Simulation summary

Task: estimate the PBEsol result for PbGe2Se2Te in P3m1.
Answer: average volume per atom 25.3 Å^3/atom

Task: estimate the MACE-MPA-0 (machine-learned potential) result for AlTi2N MAX phase.
Answer: average volume per atom 13.2 Å^3/atom

Task: estimate the HSE06 result for AlTe in Fm-3m.
Answer: average volume per atom 24.5 Å^3/atom

Task: estimate the HSE06 result for PbRbCl3 in R-3c.
Answer: average volume per atom 34.9 Å^3/atom

Q: What does rev-vdW-DF2 give for HgSnS in Cmcm (at 1 GPa)?
A: The average volume per atom is 25.7 Å^3/atom.

Q: What does HSE06 give for Y3SiC in Pm-3m?
A: The average volume per atom is 21.9 Å^3/atom.

Task: estimate the PET-OMat-S (machine-learned potential) result for Be3ZnSTe3 in R3m.
Answer: average volume per atom 22.0 Å^3/atom

Task: estimate the rev-vdW-DF2 result for ordered SbScSe1.5Te1.5 in R3m (-1.5% biaxial strain in the (0001) plane).
Answer: average volume per atom 27.3 Å^3/atom

Task: estimate the PBEsol result for Ga4Nb3 in Immm.
Answer: average volume per atom 16.1 Å^3/atom

Task: estimate the PBEsol result for In4P2BiSb in Pmm2 (-1.5% uniaxial strain along [100]) (remark: doubtful: the k-mesh, or the interpolation on it, may be too coarse).
Answer: average volume per atom 30.1 Å^3/atom

Experimentally, In2Si2O7 (C2/m) at ambient pressure has a volume of 11.89 Å³/atom (300 K, diffraction).
Q: What does r²SCAN give for In2Si2O7 in Fd-3m (at 5 GPa)?
A: The average volume per atom is 9.4 Å^3/atom.

Q: What does PBEsol give for AgLaMgSi2 in I-4m2?
A: The average volume per atom is 19.8 Å^3/atom.

Task: estimate the r²SCAN result for ordered Cd2Sn0.5Si0.5O4 in P2/m (at 3 GPa).
Answer: average volume per atom 11.7 Å^3/atom

Measurements on HgSe (F-43m) find a volume of 28.07 Å³/atom (diffraction).
Q: What does rev-vdW-DF2 give for cinnabar-type HgSe in P3221?
A: The average volume per atom is 26.5 Å^3/atom.

Task: estimate the PBEsol result for Mg3YTe4 in Cmmm (+1% biaxial strain in the (001) plane).
Answer: average volume per atom 27.1 Å^3/atom

In experiments on Ta4SrO11 (P6322) at ambient pressure, the volume is 13.05 Å³/atom (295 K, diffraction).
Task: estimate the PET-OMat-S (machine-learned potential) result for Ta4SrO11 in P6322 (at 8 GPa).
Answer: average volume per atom 12.9 Å^3/atom